tetragonal Cu₂Ge₂Tm in I4/mmm; DFT-r2SCAN; E_form: -0.52 eV atom⁻¹
alpha-MoSi₂; r2SCAN+rVV10; E_form: -0.50 eV atom⁻¹ [experimental value: formation enthalpy = -131 kJ/mol (298 K, thermochemical tables)]
MgZn3S4 in I-42m; r2SCAN+rVV10; E_form: -1.13 eV atom⁻¹
Li2HgPb in F-43m; r2SCAN+rVV10; E_form: -0.29 eV atom⁻¹